First-principles data

According to r2SCAN, MgFeNi2C (P4/mmm) (remark: doubtful; without LO-TO splitting) has a highest optical phonon frequency at Γ of 600 cm-1.
According to rVV10, GeBi2Te4 (R-3m) (remark: without LO-TO splitting) has a highest optical phonon frequency at Γ of 139 cm-1. In experiments on it, the highest zone-centre phonon is 159.8 cm⁻¹ (single crystal, 4 K, Raman scattering).